GaAl2PAs2 in I-4m2 | r2SCAN+D3(BJ) | average volume per atom 21.8 A^3/atom
monoclinic Ag₂GaBTe₂Se₂ in #5 | DFT-PBEsol | average volume per atom 23.9 A^3/atom
monoclinic YMoN₃ in #11 | AM05 | average volume per atom 15.1 A^3/atom
delafossite AgAlO₂ in #166 | DFT-r2SCAN | average volume per atom 11.0 A^3/atom [experiment: AgAlO2 (P63/mmc): volume = 11.09 Å³/atom (diffraction)]
orthorhombic TaTiC in #59 | PET-MAD-S 1.6 (machine-learned potential) | average volume per atom 13.4 A^3/atom
δ-HfN | DFT-HSE06 | average volume per atom 11.5 A^3/atom [experiment: volume = 11.53 Å³/atom (diffraction)]
thiogallate-type CdAl₂S₄ | DFT-PBEsol | average volume per atom 22.1 A^3/atom [experiment: volume = 22.82 Å³/atom (diffraction)]
rhombohedral Cd₂Zn₂SeTe₃ in #160 | PET-OMAD-S (machine-learned potential) | average volume per atom 29.6 A^3/atom
orthorhombic BeZn₄S₄Se in #44 | PET-OMat-S (machine-learned potential) | average volume per atom 19.6 A^3/atom
GaB3Sb2As2 in Cm | DFT-r2SCAN | average volume per atom 18.0 A^3/atom
orthorhombic NbWTi₂Si₄ in #25 | DFT-PBEsol | average volume per atom 14.9 A^3/atom
tetragonal W₂Ga in #140 | DFT-r2SCAN | average volume per atom 15.2 A^3/atom
LiRbKSb in F-43m | DFT-PBEsol | average volume per atom 35.7 A^3/atom
rhombohedral NaGdSe₂ in #166 | PBEsol0 | average volume per atom 25.5 A^3/atom
trigonal HfZr₂S₄Se₂ in #164 | DFT (LDA) | average volume per atom 21.8 A^3/atom
PtSnS in Pca21 | SCAN | average volume per atom 19.1 A^3/atom